Simulation summary

compound  space group  case  experiment  theory  remark  result
Ba₂ZnSeO₆  Fm3̄m, no. 225  -  -  DFT (r2SCAN)  -  average volume per atom 12.7 Å³ per atom
GaAl₅B₂N₈  P3m1, no. 156  -  -  PET-OMat-S (machine-learned potential)  without LO-TO splitting  highest optical phonon frequency at Γ 1128 cm^-1
Al₄N₂AsSb  Pmm2, no. 25  +2% biaxial strain in the (100) plane, other dimensions held  -  DFT (PBEsol)  -  density of states within about 0.2 eV of the Fermi energy 0.238 states/eV per atom
CdGa₇  Fm3̄m, no. 225  -  -  DFT (r2SCAN)  -  theoretical density 6.750 g cm⁻³; mean nearest-neighbour (NN) spacing 2.967 Å; unit-cell edge length a 8.391 Å; mean bond length between the Ga site and its 12 nearest neighbours 2.967 Å
CuCdZn₂O₄  P3m1, no. 156  -  -  DFT (PBEsol)  doubtful  formation energy -1.05 eV per atom
NaTiSe₄  P2₁/c, no. 14  +2% biaxial strain in the (010) plane  unstrained NaTiSe4 (P21/c): volume = 23.86 Å³/atom (diffraction)  DFT (r2SCAN)  -  average volume per atom 25.4 Å³ per atom
Nb3TeI7  P3m1  -  -  rev-vdW-DF2  -  computed E_g 0.44 eV
WCo2Cu  I4/mmm  -  -  DFT (r2SCAN)  -  computed E_g 0.00 eV